First-principles data

DFT (LDA) gives Pb2SnSTe2 (P3m1) (-0.8% biaxial strain in the (0001) plane) a V/N of 28.9 Å³ per atom.
r2SCAN+rVV10 predicts that zinc copper oxide (ZnCu₃O₄) (Pmm2) has a V/N of 10.5 Å³ per atom.
DFT (r2SCAN) gives PbSi6C2Ge5 (R3m) a V/N of 19.3 Å³ per atom.
DFT (PBEsol) gives MoP₂ (molybdenum diphosphide) (C2/m) a V/N of 14.3 Å³ per atom.
DFT (PBEsol) predicts that intermetallic RuZr (R3̄m) has a V/N of 16.9 Å³ per atom. Experimentally, RuZr (Pm-3m) has a volume of 17.16 Å³/atom (diffraction).
DFT (r2SCAN) predicts that intermetallic Ru₅Ni (P4/mmm) has a V/N of 13.1 Å³ per atom.
DFT (LDA) gives niobium nickel silicide (NbNi₂Si₂) (I4/mmm) a V/N of 12.4 Å³ per atom.
DFT (PBEsol) gives chalcopyrite magnesium silicon arsenide (under biaxial strain of +3% in the (001) plane) a V/N of 23.5 Å³ per atom.